Simulation summary

## Al4ZrC4 (aluminum zirconium carbide) [P-3m1, no. 164]
DFT (PBE) results
volume: 12 Å³ per atom

## TaNb3VN5 (tantalum niobium vanadium nitride) [Cm, no. 8], biaxial ε_∥ = -1.2%, (001) plane
DFT (PBEsol) results
density of states within about 0.2 eV of the Fermi level: 0.131 states/eV per atom
energy relative to the unstrained cell: 7.021 meV/atom
mean in-plane stress, positive in tension: -9.124 GPa

## Cs2ZrCl3Br3 [R3m, no. 160], pressure: 3 GPa
MACE-MPA-0 (machine-learned potential) results
volume: 31 Å³ per atom

## CuGaAsBr [I212121]
DFT (PBE) results
longest distance from Cu to its first shell of neighbours: 2.648 Å

## intermetallic Mn3Co3Pt2 [P4mm, no. 99], biaxial ε_∥ = +2%, (001) plane
DFT (PBEsol) results
remark: not the ground state
density of states within about 0.2 eV of the Fermi level: 0.986 states/eV per atom
spin polarisation near the Fermi level: -37.53 %
largest spin moment on one atom: 3.494 μB

## Li2NiV2O7 [P21]
PBE+U results
volume: 16 Å³ per atom

## ordered Sc0.6In0.4N [I4/mmm, no. 139], biaxial ε_∥ = -1%, (001) plane
revTPSS results
energy relative to the unstrained cell: 3.747 meV/atom
mean in-plane stress, positive in tension: -4.237 GPa

## rutile hafnium oxide
GW (G0W0@PBE) results
theoretical band gap: 5.5 eV
measured: HfO2 (monoclinic, P21/c): band gap = 5.8 eV

## strontium hafnate (SrHfO3) [P4/mbm, no. 127]
PBE0@PBE results
theoretical band gap: 6.2 eV
measured: SrHfO3 (cubic perovskite, Pm-3m): band gap = 6.1 eV

## GaB7N6P2 [Cm, no. 8]
PBE+D3(BJ) results
density of states within about 0.4 eV of the Fermi level: 0.091 states/eV per atom

## MoFe2B4 (molybdenum iron boride) [Immm, no. 71], biaxial ε_∥ = +1.5%, (100) plane
DFT (PBE) results
longest distance from Fe to its first shell of neighbours: 2.191 Å
strain normal to the (100) plane: -1.041 %

## Hg2B (mercury boride) [P42/mnm, no. 136]
PET-MAD-S 1.6 (machine-learned potential) results
bulk modulus: 78 GPa

## intermetallic WAg [Cmmm, no. 65]
AM05 results
volume: 16 Å³ per atom

## wurtzite ZnO [P63mc], +1% uniaxial strain along [0001]
Tersoff (force field) results
volume: 12 Å³ per atom
measured: unstrained ZnO (P63mc): volume = 11.90 Å³/atom (293 K, diffraction)

## ordered Zr0.5Hf0.5O2 [P-4m2, no. 115], biaxial ε_∥ = -2%, (001) plane
HSE06@PBE results
theoretical band gap: 6.3 eV

## Al2NP [P3m1, no. 156], +2% biaxial (0001) strain at constant perpendicular cell length
AM05 results
lowest optical phonon at the zone centre (negative if imaginary): 147.3 cm⁻¹

## ordered Ba0.75Ca0.25 [Pm-3m, no. 221]
PET-OMAD-S (machine-learned potential) results
energy relative to the P63/mmc structure: -1.53 meV/atom

## ordered MgSn0.5Si0.5N2 [C2, no. 5], +3.6% biaxial (001) strain at constant perpendicular cell length
PBE0@PBE results
theoretical band gap: 3.5 eV

## W3HfO8 [P2/m]
DFT (PBE) results
lowest optical phonon at the zone centre (negative if imaginary): 65.16 cm⁻¹

## ScAlN2 [P3m1], +1.5% uniaxial strain along [0001], other dimensions held
HSE06 hybrid DFT results
theoretical smallest direct gap: 4.422 eV

## intermetallic Ba3Mg2Hf3Bi10 [Amm2, no. 38]
r2SCAN+rVV10 results
density of states within about 0.4 eV of the Fermi level: 0.562 states/eV per atom

## Hf2NbTi5Si8 [Pmm2], +2.4% biaxial strain in the (010) plane, other dimensions held
MACE-MPA-0 (machine-learned potential) results
energy relative to the unstrained cell: 13.32 meV/atom
mean in-plane stress, positive in tension: 5.464 GPa

## cubic perovskite CsHgF3, +2% biaxial (001) strain at constant perpendicular cell length
PBE+D3(BJ) results
energy relative to the unstrained cell: 6.965 meV/atom
mean in-plane stress, positive in tension: 2.698 GPa

## In2Al3As4Sb [R3m]
DFT (PBEsol) results
hole mass (harmonic mean over directions): 0.126 m_e